Calculated properties

Crystal & Space group & Case & experiment & Theory & Remark & Result \\
\hline
CLa$_{2}$Sr & P$\bar{3}$m1 & - & - & r²SCAN & - & average volume per atom 34.1 Å3/atom \\
Fe$_{6}$Ga$_{6}$Ti & Immm & - & - & r²SCAN+SOC & - & orbital moment of Ti for a-axis magnetisation -0.015 Bohr magnetons; m$_{orb}$(Ti) for M ∥ b -0.011 Bohr magnetons \\
KCo2Se2 & I4/mmm & - & - & HSE & - & computed smallest valence-to-conduction band separation at the same k-point 1.41 eV \\
KO$_{8}$Os$_{2}$ & P$\bar{1}$ & Os-189 Mossbauer data & - & r²SCAN+rVV10 & - & Os Mössbauer quadrupole coupling constant e²qQ -6.20 mm/s; electric field gradient V$_{zz}$ at Os -8.70 ×10²¹ V/m²; η$_{Q}$(Os) 0.36 \\
chalcopyrite MgGeAs$_{2}$ (001)/cubic CdS (100) & - & - & - & r²SCAN+rVV10 with dielectric-dependent hybrid r²SCAN band edges & not checked against measurements & conduction-band edge of MgGeAs$_{2}$ above that of CdS 0.23 eV \\
Cr$_{3}$NiO$_{24}$S$_{6}$ & R3 & 300 K & - & r²SCAN+U & - & median phonon mean free path for heat conduction 13 nm; median velocity of the phonons responsible for heat conduction 2.9 km/s; τ$_{median}$ of heat-conducting phonons 4.9 ps \\
CaSe$_{2}$Sn & P4/mmm & Sn-119 Mossbauer data & - & r²SCAN+rVV10 & - & quadrupolar splitting for Sn -0.05 mm/s; electric field gradient V$_{zz}$ at Sn 0.63 ×10²¹ V/m² \\
SrCa3Ge2 & Pmc21 & interstitial Sr, in the growth that favours it most & - & r²SCAN with HSE06 band edges & further charges may be stable & formation energy with the Fermi level at midgap 2.15 eV \\
Cd2ZnO3 & Imm2 & - & - & r²SCAN & - & phonon contribution to the Helmholtz free energy (T = 298 K) 8 meV per atom \\
wolframite-type indium tantalate & - & point defect $\mathrm{In_{i}}$, optimal growth conditions for forming the defect & - & r²SCAN with HSE06 band edges & further charges may be stable & ΔE$_{f}$(q = +1) with the Fermi energy at the VBM 1.24 eV \\
CuIrSn$_{2}$ & P$\bar{3}$m1 & - & - & r²SCAN & - & electric field gradient V$_{zz}$ at Ir -16.8 ×10²¹ V/m²; η$_{Q}$(Ir) 0.00; modulus of the iridium nuclear quadrupole coupling e²Qq/h 331 MHz; highest nuclear quadrupole resonance frequency of iridium 165 MHz \\
KIr(HF2)F4 & P1 & 193Ir Mössbauer spectrum & - & r²SCAN & - & quadrupolar splitting for Ir -2.49 mm/s; electric field gradient V$_{zz}$ at Ir -15.7 ×10²¹ V/m²; η$_{Q}$(Ir) 0.40 \\
zinc selenide (ZnSe) & R3m & - & - & r²SCAN & - & r.m.s. amplitude of thermal vibration of Zn along the c-axis at T = 298 K 0.113 Å; u$_{rms}$ of Zn perpendicular to c at 298 K 0.113 Å; r.m.s. amplitude of thermal vibration of Se along the c-axis at T = 298 K 0.096 Å; u$_{rms}$ of Se perpendicular to c at 298 K 0.099 Å \\
Se$_{4}$TeZn$_{5}$ & R3m & - & - & r²SCAN & - & Zn RMS displacement per axis at 0 K 0.049 Å; Te RMS displacement per axis at 0 K 0.039 Å; Se RMS displacement per axis at 0 K 0.042 Å \\
GaAl2As3 & Cc & interstitial Al & - & r²SCAN with HSE06 band edges & further charges may be stable & charge-state transition level (3+/+) referenced to the VBM 0.34 eV; charge-state transition level (3+/+) under the CBM 1.73 eV \\
Mg$_{4}$N$_{4}$Ti & P$\bar{1}$ & point defect $\mathrm{Cr_{Mg}}$, Wyckoff 2i, x = 0.25, y = 0.74, z = 0.5, growth conditions giving the defect its lowest formation energy & - & r²SCAN with HSE06 band edges & - & formation energy with the Fermi level at midgap 0.37 eV \\
O$_{8}$P$_{2}$W & C2/m & point defect $\mathrm{C_{O}}$, Wyckoff 8j, (x, y, z) = (0.11, 0.26, 0.11), defect E$_{f}$ minimized over growth conditions & - & r²SCAN+rVV10 with HSE06 band edges & further charges may be stable & ΔE$_{f}$(q = +2) with the Fermi energy at the VBM -0.27 eV \\
Co$_{2}$La$_{6}$Pt & P$\bar{3}$1m & - & - & r²SCAN+rVV10 & - & electric field gradient V$_{zz}$ at Pt -4.37 ×10²¹ V/m²; η$_{Q}$(Pt) 0.00 \\
Co$_{2}$InTi & P4/mmm & - & - & r²SCAN+SOC & - & local orbital moment on In for spin quantisation along the c axis -0.002 Bohr magnetons; orbital moment of In for a-axis magnetisation 0.002 Bohr magnetons \\
Mn$_{2}$RhV$_{3}$ & P4/mmm & - & - & r²SCAN+SOC & - & anisotropy constant K -0.40 MJ/m³; magnetic anisotropy energy (MAE) -0.041 meV per magnetic atom \\
GaInO$_{5}$Zn$_{2}$ & P6$_{3}$/mmc & - & - & r²SCAN+SOC & - & relaxation-time-normalized electrical conductivity of the undoped crystal at 900 K 0.00016 ×10¹⁸ per Ω m s \\
FeIrPtV & Pmmm & Ir-193 Mossbauer data & - & r²SCAN & - & quadrupolar splitting for Ir 1.60 mm/s; electric field gradient V$_{zz}$ at Ir 9.05 ×10²¹ V/m²; η$_{Q}$(Ir) 0.97 \\
cubic FeNi$_{3}$ (111) on TaN (10$\bar{1}$0) [P$\bar{6}$2m] & - & - & - & r²SCAN+rVV10 & - & work of separation (WoS) 3.69 J/m²; d$_{min}$ (film–substrate) 2.04 Å; contact potential 0.41 eV \\
Co$_{3}$FeMg$_{2}$ & R$\bar{3}$m & - & - & r²SCAN+SOC & - & anisotropy constant K 0.081 MJ/m³; magnetic anisotropy energy (MAE) 0.010 meV per magnetic atom; anisotropy field 0.19 T; κ (magnetic hardness) 0.31; BH_max limit 132 kJ/m³ \\
Zr3Fe & Immm & - & - & r²SCAN+SOC & - & local orbital moment on Fe for spin quantisation along the c axis 0.039 Bohr magnetons; m$_{orb}$(Fe) for M ∥ b 0.026 Bohr magnetons \\
BaCuS$_{3}$Sc & Cmcm & - & band gap 2.06 eV (powder, diffuse reflection spectroscopy) & GW (G0W0 from r²SCAN) & - & computed band gap 2.08 eV \\
CeIrGe$_3$ & #107 & - & - & r²SCAN & - & electric field gradient V$_{zz}$ at Ir -11.0 ×10²¹ V/m²; η$_{Q}$(Ir) 0.00; modulus of the iridium nuclear quadrupole coupling e²Qq/h 218 MHz; highest nuclear quadrupole resonance frequency of iridium 109 MHz \\
Ba$_{8}$Bi$_{4}$H$_{2}$O & I4/mmm & electron transport & - & r²SCAN+SOC & The undoped crystal's own electrons and holes change the coefficient by 10 μV/K or more up to 10¹⁸ per cm³ at 600 K and up to 10¹⁹ at 900 K, and the second set's often at heavier doping and lower temperature too. Those values, of which some even have their sign reversed, hang on the gap, and on giving electrons and holes the same relaxation time. r2SCAN usually makes a gap too narrow & thermopower at 900 K for a doping level of 1e+18 cm⁻³ 17 uV/K \\
As$_{2}$Ba$_{4}$Cl & R$\bar{3}$m & - & - & r²SCAN+rVV10 & - & electronic DOS g(E$_{F}$) 0.12 per eV per atom; bare electronic specific heat coefficient γ 2.03 mJ/(mol K²) \\
Np$_{3}$S$_{8}$Tl$_{3}$U & R$\bar{3}$m & - & - & r²SCAN+rVV10 & - & electric field gradient V$_{zz}$ at Tl -6.12 ×10²¹ V/m²; η$_{Q}$(Tl) 0.13 \\
AuEuTe$_{3}$Y & Cmcm & - & - & r²SCAN+rVV10 & - & electric field gradient V$_{zz}$ at Au 6.35 ×10²¹ V/m²; η$_{Q}$(Au) 0.61; modulus of the gold nuclear quadrupole coupling e²Qq/h 84.0 MHz; highest nuclear quadrupole resonance frequency of gold 44.5 MHz \\
SrB2C2 & I4/mcm & - & - & HSE06+SOC & - & Seebeck coefficient S of the undoped material at 600 K 116 uV/K; Seebeck coefficient S of the undoped material at 900 K 50 uV/K \\